{"formula": "monoclinic Al7LiSi2N10", "sg": "P2_1, No. 4", "xc": "the Wannier-Mott model (on r²SCAN's masses and permittivity)", "remark": "by the Wannier-Mott model", "computed excitonic binding energy entering the optical bandgap [eV]": 0.24}
{"formula": "hexagonal ZnCsAs", "sg": "P6_3/mmc, No. 194", "xc": "r²SCAN, of the electrons alone, at long wavelengths", "Δn": 0.977, "refractive index n": 2.898}
{"formula": "antiperovskite Sc3AlC", "sg": "Pm-3m", "xc": "r²SCAN+rVV10", "density ρ [g/cm³]": 3.18, "ΔE vs. competing phases [meV/atom]": -143, "cohesive energy of the solid [eV per atom]": 5.52, "electronic DOS g(EF) [per eV per atom]": 0.09}
{"formula": "orthorhombic GeCl2", "sg": "Pnma, No. 62", "xc": "r²SCAN+rVV10", "ΔE vs. competing phases [meV/atom]": 79}
{"formula": "rhombohedral RbGeBr3", "sg": "R3m, No. 160", "xc": "r²SCAN, of the electrons alone, at long wavelengths", "Δn": 0.004, "refractive index n": 2.353}
{"formula": "tetragonal NbCl5", "sg": "I4/m, No. 87", "xc": "r²SCAN, of the electrons alone", "Δn": 0.092, "refractive index n": 2.083}
{"formula": "hexagonal Hf5Si3C", "sg": "P6_3/mcm, No. 193", "xc": "r²SCAN+rVV10", "density ρ [g/cm³]": 11.15, "ΔE vs. competing phases [meV/atom]": 26, "cohesive energy of the solid [eV per atom]": 7.08, "electronic DOS g(EF) [per eV per atom]": 0.51}
{"formula": "tetragonal Y2O2Te", "sg": "I4/mmm, No. 139", "xc": "hybrid DFT (HSE06)", "computed minimum vertical gap between the valence and conduction bands [eV]": 3.03}
{"formula": "orthorhombic LuLaSe3", "sg": "Cmcm, No. 63", "xc": "r²SCAN+rVV10", "density ρ [g/cm³]": 6.94, "ΔE vs. competing phases [meV/atom]": -10, "cohesive energy of the solid [eV per atom]": 5.63}
{"formula": "Sc2CuGe2", "sg": "C2/m", "xc": "DFT (r2SCAN)", "maximum local magnetic moment [Bohr magnetons]": 0.13, "saturation magnetization [T]": 0.05, "absolute spin polarisation at the Fermi level [%]": 22, "lowest energy among non-FM spin configurations, referenced to FM [meV per magnetic atom]": 7.5}
{"formula": "orthorhombic CoSrO2", "sg": "Cmmm, No. 65", "xc": "DFT (r2SCAN)", "density ρ [g/cm³]": 5.63, "cohesive energy of the solid [eV per atom]": 5.11}
{"formula": "NaPtAs", "sg": "P213", "xc": "DFT (r2SCAN)", "ΔEf [eV per atom]": -0.6}
{"formula": "hexagonal SnNaN", "sg": "P6_3mc, No. 186", "xc": "rev-vdW-DF2", "ΔEf [eV per atom]": -0.2}
{"formula": "monoclinic ordered NbSe1.5S1.5", "sg": "Pm, No. 6", "xc": "DFT (PBE)", "net magnetic moment μ [μB/atom]": 0.0}
{"formula": "rhombohedral Hg6B4O9", "sg": "R3, No. 146", "xc": "DFT (r2SCAN)", "ΔEf [eV per atom]": -1.5}
{"formula": "dolomite-type BaSnB2O6", "xc": "hybrid DFT (HSE06)", "computed energy gap [eV]": 5.8}
{"formula": "tetragonal LuRbO2", "sg": "I-42d, No. 122", "xc": "DFT (r2SCAN)", "mean atomic volume [Å3/atom]": 21, "experiment": "LuRbO2 (R-3m): volume = 15.98 Å³/atom (diffraction)"}
{"formula": "monoclinic Ga3ZnTc5Si6", "sg": "Cc, No. 9", "xc": "DFT (r2SCAN)", "mean atomic volume [Å3/atom]": 13}
{"formula": "orthorhombic Y2O5C", "sg": "Cmcm, No. 63", "xc": "hybrid DFT (HSE06)", "remark": "without LO-TO splitting", "maximum zone-center phonon frequency (no LO-TO splitting) [cm^-1]": 1623}
{"formula": "HgI2", "sg": "I-42d", "xc": "HSE06+D3", "ΔEf [eV per atom]": -0.4, "experiment": "HgI2 (red α, tetragonal, P42/nmc): formation enthalpy = -0.3641 eV/atom"}
{"formula": "tetragonal AuSmSb2", "sg": "P4/nmm, No. 129", "xc": "r²SCAN+rVV10", "remark": "4f moments left out", "net magnetic moment μ [μB/atom]": 0.0}
{"formula": "monoclinic WMg2Ca2Sb2O12", "sg": "C2/m, No. 12", "case": "temperature: 300", "xc": "Boltzmann equation in r²SCAN", "directionally averaged lattice thermal conductivity κL at 300 K from the r2SCAN phonon BTE [W/(m K)]": 6.13}
{"formula": "rhombohedral Cu2Ac2Se", "sg": "R-3m, No. 166", "xc": "DFT (r2SCAN)", "mean atomic volume [Å3/atom]": 27}
{"formula": "monoclinic MoK2O3S", "sg": "C2/m, No. 12", "xc": "hybrid DFT (HSE06)", "computed minimum vertical gap between the valence and conduction bands [eV]": 3.99}
{"formula": "hexagonal BiBaNa", "sg": "P6_3/mmc, No. 194", "xc": "HSE06 with spin-orbit coupling", "HSE06+SOC band gap [eV]": 0.30, "signed inversion gap at the HSE06 level (positive if normal, negative if inverted) [eV]": -0.56}
{"formula": "L12 Al3Y", "sg": "Pm-3m, No. 221", "xc": "DFT (r2SCAN)", "computed energy gap [eV]": 0.0}
{"formula": "cubic CuSe", "sg": "F-43m, No. 216", "xc": "DFT (r2SCAN)", "lowest principal value of ρe-ph at 300 K from the r2SCAN functional [μΩ cm]": 18.65, "r2SCAN electrical resistivity anisotropy ratio (max/min)": 1, "Ziman resistivity ρe-ph at T = 77 K (r²SCAN) [μΩ cm]": 3.59, "phonon-limited temperature coefficient of resistivity α (r2SCAN, 300 K) [% per K]": 0.352, "τ_Drude (300 K, r2SCAN) [fs]": 7.8, "plasma energy ħω_p (r2SCAN) [eV]": 5.79}
{"formula": "Cs3(CO3)F", "sg": "R-3c", "xc": "hybrid DFT (HSE06)", "computed minimum vertical gap between the valence and conduction bands [eV]": 5.15}
{"formula": "monoclinic Cu6MgPr2", "sg": "C2/m, No. 12", "xc": "DFT (r2SCAN)", "remark": "4f levels left out", "computed energy gap [eV]": 0.0}
{"formula": "Na2HfF6", "sg": "P-31m", "case": "gap: own, wavelength: 589, thickness: 500", "xc": "DFT (r2SCAN)", "computed energy of the absorption threshold above the fundamental gap [eV]": 0.13, "computed Kane energy EP of the lowest direct interband transition [eV]": 1.91, "polarization anisotropy of the absorption onset [eV]": 0.16, "α(589 nm) [per μm]": 0.00, "theoretical maximum solar cell efficiency for a film 500 nm thick [%]": 0.0, "n at 589 nm": 1.47}
{"formula": "orthorhombic Sn3SrBa3Si", "sg": "Amm2, No. 38", "xc": "DFT (PBEsol)", "Allen–Dynes logarithmic average frequency [meV]": 9.2, "λ⟨ω²⟩ [meV²]": 33}
{"formula": "tetragonal ordered Sr0.5Ca3.5Pd", "sg": "P4mm, No. 99", "xc": "DFT (r2SCAN)", "average C_abs/V of a small sphere in water (λ = 700–1350 nm) [μm² per μm³]": 5.0, "average C_abs/V of a small sphere in water (λ = 400–700 nm) [μm² per μm³]": 68.6}